r2SCAN+D3(BJ) run on Y5N4 [R-3m, No. 166] finished: volume = 16.6 Å³ per atom
DFT-PBEsol run on TaLuO4 [P2/c, No. 13] finished: volume = 11.7 Å³ per atom [experimental value: volume 11.92 Å³/atom (diffraction)]
PBE0 run on Zn2KBO3Cl2 [R32, No. 155] finished: volume = 21.1 Å³ per atom
DFT (LDA) run on PtCoHf2Ge2 [P3m1, No. 156] finished: volume = 15.9 Å³ per atom
SCAN+rVV10 run on Al3As2Sb [Imm2, No. 44], +3% biaxial strain in the (010) plane finished: volume = 25.8 Å³ per atom
DFT-PBEsol run on ordered Mg0.5Hg0.5SnP2 [I-4, No. 82], +1.6% uniaxial strain along [001] finished: volume = 25.0 Å³ per atom
WC run on TaGaF6 [Fm-3m] finished: volume = 22.1 Å³ per atom
HSE06+D3 run on As2Se3 [P-3m1, No. 164], at 1 GPa finished: volume = 22.5 Å³ per atom [experimental value: As2Se3 (P21/c) at ambient pressure: volume 25.62 Å³/atom (diffraction)]
DFT (r2SCAN) run on Rh4Cu3Ge2 [P-3m1, No. 164] finished: volume = 13.0 Å³ per atom
DFT-PBEsol run on ordered GeS0.25Se0.75 [Pmmm, No. 47] finished: volume = 20.9 Å³ per atom
DFT (r2SCAN) run on LaGeS [P4/nmm, No. 129] finished: volume = 24.3 Å³ per atom
OFR2 run on GaHf2N [R3m, No. 160], at 2.5 GPa finished: volume = 14.9 Å³ per atom
r2SCAN+rVV10 run on NbMo2Si6 [C222], -1% biaxial strain in the (001) plane finished: volume = 13.4 Å³ per atom
HSEsol run on ordered Si0.5Ge0.375Sn0.125 [Cm, No. 8], -1% biaxial strain in the (001) plane finished: volume = 22.7 Å³ per atom
PET-MAD-S 1.6 (machine-learned potential) run on ordered GaSb0.75P0.25 [P-43m, No. 215] finished: volume = 26.5 Å³ per atom
DFT-PBEsol run on Ti2AgAs3 [P-4m2, No. 115] finished: volume = 16.8 Å³ per atom
MACE-MPA-0 (machine-learned potential) run on half-Heusler SnIrNb, +1.6% biaxial strain in the (001) plane finished: volume = 20.8 Å³ per atom
DFT-PBEsol run on MgRbH2F [P4/mmm, No. 123] finished: volume = 13.4 Å³ per atom
MACE-MPA-0 (machine-learned potential) run on Na2TlPS4 [I-42m] finished: volume = 25.8 Å³ per atom
DFT (r2SCAN) run on AcAgPH [P4/nmm, No. 129] finished: volume = 19.1 Å³ per atom
MACE-MPA-0 (machine-learned potential) run on MnNi2AuN [P4/mmm] finished: volume = 11.8 Å³ per atom
DFT-PBEsol run on TiGe2O6 [P-31m, No. 162] finished: volume = 9.6 Å³ per atom
r2SCAN+rVV10 run on 3R-WS2, at 2 GPa finished: volume = 17.4 Å³ per atom [experimental value: WS2 (R3m) at ambient pressure: volume 17.74 Å³/atom (diffraction)]
DFT (r2SCAN) run on Ba4AsCl5 [Immm, No. 71] finished: volume = 36.6 Å³ per atom
DFT (r2SCAN) run on MgCdZnO3 [P3m1], -0.5% biaxial strain in the (0001) plane finished: volume = 13.2 Å³ per atom
rev-vdW-DF2 run on Ta3Mo2Rh [P4/mmm] finished: volume = 16.4 Å³ per atom
r2SCAN+SOC run on Ga2SrSe2Te2 [Cccm, No. 66] finished: volume = 30.8 Å³ per atom
PET-OMAD-S (machine-learned potential) run on RuLuNaH6 [F-43m, No. 216] finished: volume = 9.0 Å³ per atom
CHGNet 0.3.0 (machine-learned potential) run on B1 HfN finished: volume = 11.6 Å³ per atom [experimental value: volume 11.53 Å³/atom (diffraction)]
DFT (r2SCAN) run on GaNi4Nb [C2/m, No. 12], -2% biaxial strain in the (010) plane finished: volume = 12.0 Å³ per atom
DFT-PBEsol run on GaKF3 [P-1, No. 2] finished: volume = 17.5 Å³ per atom
MACE-MPA-0 (machine-learned potential) run on Zn2ScSbO6 [R3, No. 146] finished: volume = 11.5 Å³ per atom